First-principles data

compound; symmetry; case; method; remark; result; lab value
tetragonal Y3Au2In; #123; -; HSE06; -; "elastic tensor component C33 102.1 GPa; elastic tensor component C44 45.24 GPa; Poisson's ratio (Voigt–Reuss–Hill average) 0.297; speed of sound (longitudinal, polycrystalline) 3.749 km s⁻¹; polycrystalline shear wave velocity 2.013 km s⁻¹; Debye temperature (elastic) 230.6 K"; -
tetragonal MnFe2Pd3; #123; keeping the MnFe2Co3 lattice; HSE06; -; magnetization M 1.95 μ_B/atom; -
beta-TaNO; #14; -; PBEsol; without LO-TO splitting; highest optical phonon frequency at Γ 827 cm⁻¹; highest zone-centre phonon 835 cm⁻¹ (powder, Raman at ambient conditions)
trigonal ZrV2S4Se2; #164; (0001) plane strained biaxially by -0.75%; rVV10; -; lowest optical phonon frequency at Γ (imaginary shown as negative) 27.41 cm⁻¹; -
tetragonal Sr2SeS; #123; -; r2SCAN; -; "crystal density 4.055 g/cm3; mean nearest-neighbor separation 3.083 angstrom; mean interatomic distance between sulfur and its 6 nearest neighbouring atoms 3.083 angstrom; mean interatomic distance between selenium and its 6 nearest neighbouring atoms 3.083 angstrom"; -
HfCu2Si2; I4/mmm; -; PBEsol; -; formation energy -0.44 eV per atom; -
rhombohedral Rb2AuI; #166; -; PBEsol; without LO-TO splitting; highest optical phonon frequency at Γ 85 cm⁻¹; -
orthorhombic Be2Cd2SeTe3; #42; -; PBEsol; -; static dielectric constant κ 10.7; -
fluorite-type SrCl2; Fm-3m; -2.4% uniaxial strain along [110]; r²SCAN+D3(BJ); -; "energy relative to the unstrained structure 1.701 meV atom⁻¹; σ (uniaxial, tension positive) -0.801 GPa"; -
orthorhombic MgTiCu4; #65; keeping the MgTiAu4 lattice; PET-OMAD-S (machine-learned potential); without LO-TO splitting; highest optical phonon frequency at Γ 209 cm⁻¹; -
monoclinic NiPtPd8Bi2; #12; -; PBEsol; without LO-TO splitting; highest optical phonon frequency at Γ 203 cm⁻¹; -
Ge7C; Pm; -; r2SCAN; without LO-TO splitting; highest optical phonon frequency at Γ 604 cm⁻¹; -
orthorhombic GaTe; #42; -; optPBE-vdW; -; formation energy -0.36 eV per atom; GaTe (C2/m): formation enthalpy -78 kJ/mol (298 K, calorimetry)
PtCoSi; F-43m; on the lattice of PtPdSi; TM; -; magnetization M 0.01 μ_B/atom; -
tetragonal ScZr2ZnN; #123; -; rev-vdW-DF2; -; formation energy -0.97 eV per atom; -
cubic HfNi3; #221; -; RPA@PBEsol; doubtful: it includes the strain energy of another functional's geometry; formation energy -0.46 eV per atom; HfNi3 (P63/mmc): formation enthalpy -200 kJ/mol
cubic MgHfPtPd; #216; -; LDA; -; theoretical VBM–CBM gap 0.00 eV; -
orthorhombic MgSc2Co2; #71; under 1.5 GPa pressure; PBEsol; -; N(E) within ~0.2 eV of EF 0.683 states/eV per atom; -
monoclinic LiBaBO3; #12; -; PBEsol; without LO-TO splitting; highest optical phonon frequency at Γ 1210 cm⁻¹; -
trigonal InAlN2; #156; +1.5% strain applied along the [0001] axis; r2SCAN; -; cell volume per atom 13.0 Å^3/atom; -
CsLiPtF6; P312; -; SevenNet-0 (machine-learned potential); -; cell volume per atom 18.4 Å^3/atom; -
cubic Sc4P3Se; #221; -; HSE06; -; N(E) within ~0.2 eV of EF 0.172 states/eV per atom; -
orthorhombic RuIrO4; #65; -; HSE06; -; formation energy -0.88 eV per atom; -
wurtzite MgO; P63mc; -; PBEsol; -; cell volume per atom 11.9 Å^3/atom; MgO (Fm-3m): volume 9.33 Å³/atom (298 K, diffraction)